{"compound": "CoTeO4", "space_group": "P21/c", "method": "HSE06", "calculated least direct gap [eV]": 2.01, "calculated band gap with spin-orbit coupling [eV]": 2.01, "experiment": "band gap = 2.42 eV (dirutile-type monoclinic, optical absorption spectroscopy)"}
{"compound": "intermetallic Ca4InBi", "space_group": "P4/mmm", "method": "r2SCAN", "quadrupole coupling size (In) [MHz]": 66.2, "highest NQR line (In) [MHz]": 11.0, "field gradient Vzz (Bi) [×10²¹ V/m²]": -3.71, "field gradient's asymmetry (Bi)": 0.00, "quadrupole coupling size (Bi) [MHz]": 37.9, "highest NQR line (Bi) [MHz]": 6.32}
{"compound": "SrTeO4", "space_group": "P2/c", "method": "r2SCAN", "field gradient Vzz (Sr) [×10²¹ V/m²]": -7.78, "field gradient's asymmetry (Sr)": 0.51, "quadrupole coupling size (Sr) [MHz]": 57.3, "highest NQR line (Sr) [MHz]": 9.36, "field gradient Vzz (Te) [×10²¹ V/m²]": 14.4, "field gradient's asymmetry (Te)": 0.78}
{"compound": "LiSr2RuO6", "space_group": "P21/c", "method": "r2SCAN", "electrons per atom (filled shells, Ru 4d)": 5.3, "band centre from the Fermi level (filled shells, Ru 4d) [eV]": -5.75, "electrons per atom (filled shells, O 2p)": 5.0, "band centre from the Fermi level (filled shells, O 2p) [eV]": -2.63}